Compound  Space group  System  Method  Remark  Result  experiment
ordered Hf0.5Zr0.5S2  I-4m2, No. 119  under an applied pressure of 5 GPa  PBEsol  -  volume 20.8 Å³/atom  -
MnS2 (manganese disulphide)  Pnnm, No. 58  +1.5% axial strain along [100] at fixed cross-section  SevenNet-l3i5 (machine-learned potential)  -  energy relative to the unstrained cell 2.132 meV/atom; uniaxial stress, positive in tension 3.154 GPa  -
zinc-blende indium monophosphide  -  -  PBE+D3(BJ)  -  volume 25.5 Å³/atom  volume = 25.03 Å³/atom (diffraction)
PPbSbSn  R3m, No. 160  -  revPBE+D3(BJ)  doubtful  hole mass (harmonic mean over directions) 0.272 m_e  -
BrINbO  -  ultrathin sheet, under an in-plane biaxial strain of +1.5%  PBEsol  doubtful  hole mass (harmonic mean over directions) 2.303 m_e  -
As2BaCu2  I4/mmm, No. 139  under an applied pressure of 20 GPa  PBEsol  -  lattice constant a 4.136 Å; lattice constant c 9.538 Å; density 8.432 g/cm³; mean distance to the nearest neighbour 2.527 Å; mean distance from the Cu site to its 4 nearest neighbours 2.370 Å  -
HfN3TiZr  P3m1, No. 156  +0.8% isotropic strain within the (0001) plane  PBEsol  -  density of states within about 0.4 eV of the Fermi level 0.343 states/eV per atom; energy relative to the unstrained cell 2.187 meV/atom; mean in-plane stress, positive in tension 3.918 GPa  -
AuInPdSn  P3m1, No. 156  -  LDA  doubtful: it includes the strain energy of another functional's geometry  energy of formation -0.39 eV/atom  -
ordered ZrS1.5Te0.5  P3m1, No. 156  -  optB88-vdW  -  density of states within about 0.2 eV of the Fermi level 0.510 states/eV per atom  -
wurtzite indium monoantimonide  -  +1% isotropic strain within the (10-10) plane  PET-MAD-S 1.6 (machine-learned potential)  -  volume 35.4 Å³/atom  unstrained InSb (F-43m): volume = 34.12 Å³/atom (diffraction)
AlN5Y4  C2/m, No. 12  -  MACE-MPA-0 (machine-learned potential)  -  bulk modulus 163 GPa  -
ordered Ni2Ge1.5Si1.5  P-6m2, No. 187  -  SevenNet-l3i5 (machine-learned potential)  -  elastic constant C44 45.70 GPa  -
ordered Sn0.625Si0.375  P-43m, No. 215  -  PBE  -  volume 30.1 Å³/atom  -
NbSe2 (niobium(IV) selenide)  -  ultrathin sheet, under an in-plane biaxial strain of +2.4%  r2SCAN  without LO-TO splitting  top optical phonon 279 cm-1  -
BaMgNNa2O8P  P3, No. 143  +3.6% axial strain along [11-20] at fixed cross-section  PBE0@PBE  -  computed band gap 6.90 eV  -
GdKRu2S6  P4/mmm, No. 123  -  PET-OMat-S (machine-learned potential)  -  lowest optical phonon at the zone centre (negative if imaginary) -67.03 cm⁻¹  -
ordered GeS0.5Se1.5  P3m1, No. 156  -  PBE+D3(BJ)  -  energy of formation -0.19 eV/atom  -
zinc-blende indium monoarsenide  F-43m, No. 216  -2% isotropic strain within the (001) plane  r²SCAN+D4  -  computed smallest direct gap 0.159 eV  unstrained InAs (F-43m): band gap = 0.35 eV (300 K)
NbO5Ta  P21/m, No. 11  +0.75% shear deformation between [001] and [010]  PBEsol  -  computed smallest direct gap 2.720 eV  -
ordered Ti2In0.5Al0.5O  P-6m2, No. 187  -  PBE  -  density of states within about 0.2 eV of the Fermi level 0.657 states/eV per atom  -
O4TiV  I41md, No. 109  +0.75% isotropic strain within the (001) plane  MACE-MPA-0 (machine-learned potential)  -  energy relative to the unstrained cell 0.613 meV/atom; mean in-plane stress, positive in tension 0.989 GPa  -
WC-type niobium(III) nitride  P-6m2, No. 187  -  LDA (VWN)+SOC  -  density of states within about 0.2 eV of the Fermi level 0.122 states/eV per atom  -
C4Ta5Ti3  P3m1, No. 156  -  PBEsol  -  volume 13.1 Å³/atom  -
NiPt  P-3m1  -  LAK  doubtful  energy of formation -0.10 eV/atom  NiPt (P4/mmm): formation enthalpy = -19 kJ/mol (298 K, calorimetry)
Zr3HfO8  P-43m  -  SevenNet-l3i5 (machine-learned potential)  without LO-TO splitting  top optical phonon 714 cm-1  -
GaAlBN3  P3m1  -  HSE06  -  computed band gap 4.56 eV  -
AlAsGaN  P3m1, No. 156  +4.5% axial strain along [1-100] at fixed cross-section  PET-OMat-S (machine-learned potential)  -  energy relative to the unstrained cell 12.17 meV/atom; uniaxial stress, positive in tension 4.460 GPa  -
AlBi2FeO6  R-3, No. 148  -1% isotropic strain within the (0001) plane  HSE06  -  net moment 0.50 μB/atom  -
zinc-blende Si0.5Ge0.5  -  uniaxial strain ∥ [111]: -1%  PET-OMAD-S (machine-learned potential)  without LO-TO splitting  top optical phonon 406 cm-1  Si0.5Ge0.5 (diamond-type random alloy, Fd-3m): highest zone-centre phonon = 490 cm⁻¹ (film, 300 K, Raman scattering)
FeLi2S3  C2/m, No. 12  -  HSE06  -  largest spin moment on one atom 2.327 μB  -
SrNiAlO4  C2  -  r2SCAN  -  largest spin moment on one atom 1.810 μB  -
AgLiSe  P4/mmm, No. 123  same cell size and shape as InLiSe  WC  -  density of states within about 0.2 eV of the Fermi level 0.357 states/eV per atom; mean Fermi velocity 5.063 10⁵ m/s  -